{"compound": "beta-Ga2O3", "space_group": "C2/m", "method": "DFT-PBEsol", "volume per atom [Å³ per atom]": 10.6, "experiment": "volume = 10.44 Å³/atom (273 K, diffraction)"}
{"compound": "Cd3Se2Te(110) surface", "space_group": "Cmc21", "system": "4.3 Å film", "method": "DFT-PBEsol", "E_surf [J m-2]": 0.24}
{"compound": "CGaSc3", "space_group": "Pm-3m", "system": "neutral antisite Sc on the Ga sublattice, 35-atom cell, from the pure elements", "method": "PET-OMat-S (machine-learned potential)", "ΔEf [eV]": 3.27}
{"compound": "Ge5N8Si", "space_group": "Pm", "system": "Al replacing Ge (site 1 of 5), 1 in 10", "method": "DFT-PBE", "remark": "doubtful: the moment doesn't fit the electron count, so bands are partly filled on this k-mesh", "calculated max. energy gap near EF [eV]": 2.200, "calculated HOMO-LUMO gap [eV]": 0.000}
{"compound": "Si4C", "space_group": "I-4m2", "system": "Sb substituting for Si (site 5 of 5), 6.25% Sb", "method": "rSCAN", "average DOS within approximately ±0.4 eV of the Fermi level [states/eV per atom]": 0.132}
{"compound": "Co4HfSi4Zr(010) surface", "space_group": "C2/m", "system": "5.6 Å film", "method": "DFT-PBE", "E_surf [J m-2]": 2.54}
{"compound": "AsS2Sb2", "space_group": "C2/m", "system": "neutral antisite S on the As sublattice, 30-atom cell, from the pure elements", "method": "PBE+D3(BJ)", "ΔEf [eV]": -0.12}
{"compound": "SnSi2Ge3", "space_group": "Imm2", "system": "(010) surface, 6.1 Å film, hydrogen-capped", "method": "DFT-PBE", "conduction band minimum below the vacuum level [eV]": 3.46}
{"compound": "silver indium ditelluride (AgInTe2)", "space_group": "R3m", "system": "(11-20) face, 9.3 Å film", "method": "PET-OMat-S (machine-learned potential)", "E_surf [J m-2]": 0.17}
{"compound": "MnPdTe2(11-20) surface", "space_group": "P-3m1", "system": "4.1 Å film", "method": "DFT-PBEsol", "vacuum work function [eV]": 4.57}
{"compound": "O5PTa", "system": "(100) slab, about 10 Å thick (on the ordered crystal's own axes), with S for the outermost O", "method": "DFT-PBE", "ionization potential (IP) [eV]": 6.07}
{"compound": "B1 magnesium selenide(001) surface", "system": "10.9 Å film", "method": "DFT-PBE", "conduction band minimum below the vacuum level [eV]": 3.30}